Computed values

crystal  symmetry  case  theory  result  lab value
hexagonal Na3P  -  -  r2SCAN+rVV10  crystal density 1.82 g cm⁻³; energy above the lowest-energy combination of other phases -173 meV atom⁻¹; cohesive energy of the solid 2.20 eV per atom  density = 1.75 g/cm³ (Na3As type, X-ray density)
NpOSe  P4/nmm  -  DFT-r2SCAN  bulk modulus 115 GPa  -
ScNiAl6  R-3m  -  DFT-r2SCAN  crystal density 3.02 g cm⁻³; cohesive energy of the solid 3.93 eV per atom; density of states at the Fermi level 0.43 per eV per atom  -
NaSe  P63/mmc  -  DFT-HSE06  computed energy band gap 1.42 eV  -
double perovskite Ba2EuBiO6  C2/m  -  the Hubbard-I limit (on PBEsol, with multiplets scaled to measurement)  valence-band-to-4f charge-transfer energy 3.3 eV; valency of the lanthanide ion within Hubbard-I 3  -
YMnI  P-3m1  double counting: following, kelvin: 600  PBEsol+DMFT at 600 K, paramagnetic  band gap of the paramagnetic state from DMFT 0.0 eV; m*/m_DFT from DMFT 1.6; DMFT Sommerfeld coefficient per mole of formula units 5.5 mJ/(mol K²); maximum persistent local moment μ_loc (one Cartesian component, paramagnetic DMFT) 0.7 μ_B; max. local √⟨m_z²⟩ (DMFT) 2.32 μ_B  -
M-GdNbO4  -  -  DFT-r2SCAN  largest atom-resolved magnetic moment 6.88 μ_B; spontaneous magnetization 0.00 T; min(E_non-FM) − EFM -1 meV per magnetic atom  -
Ce2Mn2Cu6Zn9  R-3m  -  DFT-r2SCAN  net magnetization 0.00 μB/atom  -
Si3N4  Cmc21  -  DFT-r2SCAN  formation energy per atom -0.86 eV per atom  Si3N4 (β, P63): formation enthalpy = -827.8 kJ/mol
Li3MnAs2  Ibam  -  DFT-PBE  crystal density 3.50 g cm⁻³; energy above the lowest-energy combination of other phases 53 meV atom⁻¹; cohesive energy of the solid 2.96 eV per atom; density of states at the Fermi level 0.23 per eV per atom  -
Cd2SnS4  Imma  -  an optimally tuned hybrid (PBE-based)  optimally tuned short-range exact-exchange fraction 25.7 %; spread Ω of the Wannier function used in the optimal tuning 2.13 Å²  -
NaCl-type MgSe  -  -  r2SCANh  computed lowest direct bandgap 3.99 eV; crystal density 4.20 g cm⁻³  density = 4.21 g/cm³ (rock salt); MgSe (zinc blende, F-43m): band gap = 4.05 eV (300 K)
TlTiS2  R3m  -  r2SCAN+rVV10  formation energy per atom -1.22 eV per atom  -
Li2ThPb  Fm-3m  -  DFT-r2SCAN  shear modulus 22.6 GPa; Young's modulus (Y) 59 GPa  -
Ba3In2Sn2  Immm  -  the RPA on formation and cohesion (on PBEsol's orbitals)  cohesive energy E_coh from ACFDT-RPA 2.98 eV per atom  -
hexagonal Li3P  P63/mmc  -  diffusion Monte Carlo on cohesion (with LDA's fixed nodes, against r2SCAN+rVV10)  DMC correction to E_coh -0.05 eV per atom  -